DFT results

## Mg2GeSiN4 (Pc), +2.4% uniaxial strain along [100]
DFT (PBE) results
average electron effective mass: 0.29 m_e

## ferroelectric LiTaO3 (R3c)
HSE06@PBE results
computed direct band gap: 5.678 eV
observed: smallest direct gap 4.9 eV (298 K)

## rock-salt CsCl (Fm-3m), at 6 GPa
DFT (PBEsol) results
computed band-gap energy: 4.61 eV
observed: CsCl (Pm-3m) at ambient pressure: band gap 8.3 eV

## AlBi₂O₆Ru (P4/mmm)
vdW-DF-cx results
formation enthalpy: -1.66 eV/atom

## wurtzite GaAs (P63mc)
r2SCAN+rVV10 results
computed direct band gap: 1.001 eV
observed: GaAs (F-43m): band gap 1.43 eV (bulk)

## spinel cadmium indate (Fd3̄m), (001) in-plane biaxial strain of +2.4%
DFT (PBE) results
remark: doubtful
harmonic mean of the directional hole effective masses: 1.885 m_e
elastic strain energy: 6.459 meV atom⁻¹

## PtPdCo2Si4 (Pm), -2% uniaxial strain along [010]
DFT (PBE) results
first-shell Pt bond distance (max.): 2.924 angstrom
mean transverse normal strain: 0.777 %

## ordered W₀.₂₅Mo₀.₇₅ (P2/m), -2.4% uniaxial strain parallel to [001]
DFT (PBEsol) results
remark: doubtful
elastic strain energy: 10.77 meV atom⁻¹

## Ag₃Cu₂NiSn₂ (Amm2)
DFT (PBEsol) results
V/N: 15.9 A^3/atom

## ordered TiS₀.₅Se₁.₅, nanosheet
DFT (PBEsol) results
work function Φ: 5.47 eV

## C₃GeSi₃Sn (P3m1)
rev-vdW-DF2 results
V/N: 14.3 A^3/atom

## Br₂Li₄Se₂Sr (P4/mmm), +1.5% uniaxial strain parallel to [110]
PW91 results
harmonic mean of the directional hole effective masses: 0.850 m_e